Calculations on the (11-20) surface plane of HfSiC$_2$ [P3m1, no. 156] (film 6.7 angstroms in thickness) with DFT-PBE yield an E$_{vac}$ − E$_{CBM}$ of 2.8 eV.

Calculations on the (001) surface plane of Hf$_3$C$_2$N [I4/mmm, no. 139] (film 20.6 angstroms in thickness) with DFT-r2SCAN yield an electronic density of states near the Fermi level (within about 0.2 eV) of 0.162 states/eV per atom.

Calculations on a neutral Hg-on-S antisite defect (site 1 of 6) in Cd$_2$HgS$_3$ [P3m1, no. 156] (36 atoms per supercell, pure elements as reference) with DFT-PBE (remark: doubtful: it includes the strain energy of another functional's geometry) yield an E$_f$ of 3.2 eV.

Calculations on Al5PAs3Sb [R3m] with DFT (LDA) yield an elastic constant C$_{33}$ of 142.7 GPa and an elastic constant C$_{44}$ of 33.59 GPa.

With PET-OMat-S (machine-learned potential), we obtain for a neutral S-on-Se antisite defect (next to 3 W) in TaWS$_2$Se$_2$ [P3m1, no. 156] (24 atoms per supercell, pure elements as reference) (remark: doubtful: it includes the strain energy of another functional's geometry) an E$_f$ of -0.4 eV.

With DFT-r2SCAN, we obtain for LuAl3 [P63/mmc] a lattice parameter a of 6.087 angstrom and a lattice constant c of 4.580 angstrom.

With PBE0, we obtain for Mo-site Sn (site 1 of 2) in MoSSe [P-1, no. 2] (substitution level 1/8) (remark: doubtful) a computed maximum bandgap in the neighbourhood of the Fermi energy of 0.993 eV, a net spin magnetic moment per cell of 2 Bohr magnetons and a maximum local spin moment of 0.447 Bohr magnetons. Measurements on MoSSe (P3m1) find an optical gap of 1.68 eV (film, 1 layer, photoluminescence).

Calculations on the (010) surface plane of K$_2$AgTaS$_4$ [Fddd, no. 70] (film 13.5 angstroms in thickness) with DFT-PBE yield an E$_{vac}$ − E$_{VBM}$ of 5.0 eV.